crystal	space group	case	lab value	method	remark	result
CdZn2Se3	Cc	-	-	r²SCAN+rVV10	-	cell volume per atom 24 A^3/atom
Tl2SrO2	R-3m	-	-	HSE	-	cell volume per atom 22 A^3/atom
Hf₃Co₄Be₇Si	#225	-	-	r²SCAN	the magnetic order is undecided	magnetic moment per atom 0.0 μB per atom
Ca₂ZrO₄	#55	-	-	PBEsol ΔSCF, scaled to measurement	-	estimated position of the lowest-energy 4f–5d absorption of trivalent cerium 2.80 eV
chalcopyrite ZnSiP₂	-	-	smallest direct gap 3.03 eV (80 K, thermoreflection), density 3.39 g/cm³ (X-ray)	HSE	-	calculated Eg^dir 2.00 eV; density ρ 3.38 g/cm^3; formation energy with respect to competing phases -146 meV per atom
LuCoC2	Amm2	-	-	r²SCAN	-	density ρ 9.50 g/cm^3; formation energy with respect to competing phases -51 meV per atom; cohesive energy 6.44 eV/atom; density of states at the Fermi energy 0.38 per eV per atom
MgNb₂O₅	#63	-	-	r²SCAN	-	density ρ 4.80 g/cm^3; formation energy with respect to competing phases 140 meV per atom; cohesive energy 6.34 eV/atom
GeSeS	#24	-	-	r²SCAN+rVV10	-	cell volume per atom 25 A^3/atom
triclinic CaSi₂O₅	-	-	-	HSE	-	calculated E_gap 6.9 eV
V8GaC4	C2/m	-	-	r²SCAN+rVV10	-	cell volume per atom 11 A^3/atom
Ba₁₂Ga₃O₄	#204	(311) facet	-	r²SCAN+rVV10	-	surface energy 0.6 J m⁻²
ZnBeTe₂	#160	-	-	r²SCAN	-	E_f -0.5 eV/atom
NbCl₄	#12	-	-	r²SCAN+rVV10	-	modulus of elasticity in shear 11 GPa; modulus of elasticity in tension 27 GPa
Zr3O	R-3	-	Zr3O (R-3c): volume 17.83 Å³/atom (diffraction)	r²SCAN	-	cell volume per atom 18 A^3/atom
ordered BeTe₀.₅Se₀.₅	#160	-	-	HSE06+D3	-	cell volume per atom 19 A^3/atom
La₃Y₂Al₃O₁₂	#230	-	-	GGA-PBEsol	-	compression modulus 145 GPa